DFT results

AlTiPr2O6 (space group R-3, no. 148) | SevenNet-l3i5 (machine-learned potential) | atomic volume 11.6 Å³/atom
Al2PAs (space group R3m, no. 160) | r²SCAN | atomic volume 21.6 Å³/atom
BiLiCl6 (space group R-3, no. 148) | PBE | atomic volume 27.1 Å³/atom
fluorite CdF2 (space group Fm-3m, no. 225) | r²SCAN | atomic volume 13.1 Å³/atom [lab value: volume = 13.03 Å³/atom (diffraction)]
In2CuGeO6 (space group P-6m2, no. 187), ε_biax = -1.2% in the (0001) plane | PBEsol | atomic volume 11.6 Å³/atom
MoZrN2 (space group P-3m1, no. 164) | MACE-MPA-0 (machine-learned potential) | atomic volume 11.4 Å³/atom
CuAgO (space group Cmme, no. 67) | PBE | atomic volume 16.1 Å³/atom
β-CuCl, uniaxially strained by +1% along [1-100] | PBE+D3(BJ) | atomic volume 19.4 Å³/atom [lab value: unstrained CuCl (P63mc): volume = 21.25 Å³/atom (diffraction)]